DFT results

According to GGA-PBEsol, CMn2 (P-3m1, no. 164) (fixed CV2 cell) has a net magnetization of 1.35 μ_B/atom.

According to r2SCAN+rVV10, ZrVNi2Ge4 (zirconium vanadium nickel germanide) (P4mm, no. 99) has a net magnetization of 0.21 μ_B/atom.

At the HSE level, GeCu2O4 (Fddd, no. 70) shows a net magnetization of 0.00 μ_B/atom.

According to SCAN0, CoZnI3Br (P1, no. 1) has a net magnetization of 0.50 μ_B/atom.

According to GGA-PBEsol, the Ta-Fe-Ir compound TaFeIr2 (I-4m2, no. 119) (fixed CrFeIr2 cell) has a net magnetization of 0.00 μ_B/atom.

According to PBEsol+SOC, M'-type GdTaO4 ((001) plane strained biaxially by -2%) has a net magnetization of 1.16 μ_B/atom. In the lab, unstrained GdTaO4 (C2/c) shows a saturation moment per atom of 1.147 μB (powder, saturating magnetisation at 2 K and 9 T).

At the WC level, Fe2AlB2 (Cmmm) shows a net magnetization of 0.52 μ_B/atom. Experimentally, Fe2AlB2 (Cmmm) has a saturation moment per atom of 0.48 μB (2 K, saturation magnetisation).

According to HSEsol, Sr2Cr3As2O2 (I-4m2, no. 119) ((001) biaxial strain, ε_∥ = -3%, ε_⊥ = 0) has a net magnetization of 0.34 μ_B/atom.

According to GGA-PBEsol, Mn2Hg2SeTe3 (P3m1) (remark: not the ground state) has a net magnetization of 1.23 μ_B/atom.

At the DFT-LDA level, AgCuF6 (silver copper fluoride) (R-3, no. 148) shows a net magnetization of 0.00 μ_B/atom.

According to OFR2, LaIrBiO6 (lanthanum iridium bismuth oxide) (P312, no. 149) has a net magnetization of 0.11 μ_B/atom.

According to MS-B86bl, CsOsF6 (cesium osmium fluoride) (R-3m, no. 166) has a net magnetization of 0.38 μ_B/atom.

At the GGA-PBEsol level, the Sc-Co-Ag compound ScCo2Ag (P4/mmm, no. 123) shows a net magnetization of 0.43 μ_B/atom.

According to PBEsol+SOC, Cd3Nd (Fm-3m) (remark: not the ground state) has a net magnetization of 0.87 μ_B/atom.

At the GGA-PBEsol level, ilmenite-type MnNiO3 (R-3) (-3% biaxial strain in the (0001) plane) shows a net magnetization of 0.20 μ_B/atom. In experiments on unstrained MnNiO3 (ilmenite, R-3), the saturation moment per atom is 0.14 μB (approximate, per formula unit).

According to HSE12s, MoVS2Se2 (P3m1) (at 3 GPa) has a net magnetization of 0.17 μ_B/atom.

According to HSE, Fe4Al3Ge (iron aluminum germanide) (P4/mmm, no. 123) (remark: doubtful: it relaxed to a cell whose proportions differ from the given one's by over 8%) has a net magnetization of 0.65 μ_B/atom.

According to DFT-LDA, the Co-Cu compound CoCu (P63/mmc, no. 194) has a net magnetization of 0.71 μ_B/atom.

At the GGA-PBEsol level, CrAu2Pd (P4/mmm) shows a net magnetization of 1.03 μ_B/atom.

According to HSE, the Ir-Ni compound Ir2Ni (P-3m1, no. 164) (uniaxial strain ε = +1% along [11-20]) has a net magnetization of 0.33 μ_B/atom.

According to GGA-PBEsol, the Ru-Ni-Pt compound RuNiPt2 (Fm-3m, no. 225) (fixed RuNiAl2 cell) has a net magnetization of 0.37 μ_B/atom.

According to HSE, Eu2HfZrP4 (europium hafnium zirconium phosphide) (P2/m, no. 10) (remark: not the ground state) has a net magnetization of 1.74 μ_B/atom.

According to GGA-PBEsol, the Ti-Ru compound Ti3Ru (Fm-3m, no. 225) has a net magnetization of 0.27 μ_B/atom.

At the SOGGA level, MgMn2Zn4O7 (R3m) (on the lattice of MgCd2Zn4O7) shows a net magnetization of 0.71 μ_B/atom.